PET-OMat-S (machine-learned potential) run on TlGaSeTe in No. 8 finished: volume per atom = 32.2 Å³/atom
PET-OMat-S (machine-learned potential) run on Mo10Ge3Si3 in No. 42, -3.6% uniaxial strain along [100] finished: volume per atom = 14.6 Å³/atom
revPBE run on barium titanium tantalum oxide Ba2TiTaO6 in No. 123, +2.4% uniaxial strain along [001] finished: volume per atom = 14.1 Å³/atom
DFT-PBE run on Cu2MnSnO4 in I-42m finished: volume per atom = 13.5 Å³/atom
DFT-PBE run on yttrium ruthenium phosphide YRu2P2 in No. 139 finished: volume per atom = 15.7 Å³/atom
Stillinger-Weber (force field) run on Cd3S2Se in No. 156 finished: volume per atom = 25.8 Å³/atom
LAK run on PdPtSn8 in C222, +3% uniaxial strain along [100] finished: volume per atom = 26.8 Å³/atom
DFT-PBEsol run on InGaPBi in R3m finished: volume per atom = 28.3 Å³/atom
PET-OMAD-S+D3(BJ) (machine-learned potential) run on Ga5P2As2Sb in Cm, +1% biaxial strain in the (001) plane finished: volume per atom = 22.1 Å³/atom
DFT-PBE run on TaSiC2 in No. 156 finished: volume per atom = 12.4 Å³/atom
optB88-vdW run on tungsten sulfide WS2 in No. 194, +2.4% biaxial strain in the (0001) plane finished: volume per atom = 19.2 Å³/atom; vs observed: unstrained WS2 (P63/mmc): volume = 17.68 Å³/atom (diffraction)
EAM (force field) run on intermetallic Fe2Co2PtNi in No. 38, -1% biaxial strain in the (001) plane finished: volume per atom = 11.5 Å³/atom
DFT-PBEsol run on Mn3Fe2Ni in Pmm2 (remark: doubtful) finished: volume per atom = 10.4 Å³/atom
PW91 run on CsCl-type CsBr in No. 221 finished: volume per atom = 42.0 Å³/atom
DFT-PBEsol run on sinoite (Si2N2O) finished: volume per atom = 12.0 Å³/atom; vs observed: volume = 11.76 Å³/atom (diffraction)
DFT-r2SCAN run on cubic ZrO2 in No. 225 finished: volume per atom = 11.0 Å³/atom; vs observed: volume = 11.34 Å³/atom (diffraction)
PBE+D3(BJ) run on CuVPCl in No. 42 (remark: not the ground state) finished: volume per atom = 14.9 Å³/atom
GFN1-xTB (tight binding) run on lead cadmium telluride Pb5CdTe6 in No. 12, +1% uniaxial strain along [100] finished: volume per atom = 30.1 Å³/atom
DFT-PBE run on CaMgNH in No. 74 finished: volume per atom = 13.7 Å³/atom
DFT-PBEsol run on Ca6As2Cl3Br3 in No. 47 finished: volume per atom = 27.6 Å³/atom
PBE+D3(BJ) run on hafnium zirconium selenide HfZr3Se8 in No. 164, +1.6% biaxial strain in the (0001) plane finished: volume per atom = 25.0 Å³/atom
PBE+U run on Zn3Cr4O6F6 in No. 217 finished: volume per atom = 14.6 Å³/atom
DFT-PBE run on terbium iron silicide TbFe3Si2 in No. 191 finished: volume per atom = 14.2 Å³/atom
DFT-PBE run on In4GaAlAs5P in Cm finished: volume per atom = 27.0 Å³/atom
DFT-PBE run on BaCaF4 in R-3m, +1% biaxial strain in the (0001) plane finished: volume per atom = 17.5 Å³/atom
LAK run on AuAlSbCl in No. 160, at 1.5 GPa finished: volume per atom = 24.8 Å³/atom
DFT-PBEsol run on magnesium zinc sulfide Mg5Zn2S7 in No. 71 finished: volume per atom = 16.9 Å³/atom
MACE-MPA-0 (machine-learned potential) run on barium zirconium titanium oxide Ba2ZrTiO6 in No. 123, -0.75% biaxial strain in the (001) plane finished: volume per atom = 14.1 Å³/atom
rigid-ion Morse (force field) run on barium calcium titanium oxide BaCaTi2O6 in No. 38 (remark: doubtful) finished: volume per atom = 12.1 Å³/atom
DFT (LDA) run on 3R-MoSe2 in No. 160, -1% biaxial strain in the (0001) plane finished: volume per atom = 19.0 Å³/atom
PET-MAD-S 1.6+D3(BJ) (machine-learned potential) run on MgZnSi2N4 in No. 7, -1% biaxial strain in the (001) plane finished: volume per atom = 10.2 Å³/atom
DFT (LDA) run on D022 NbAl3 finished: volume per atom = 15.4 Å³/atom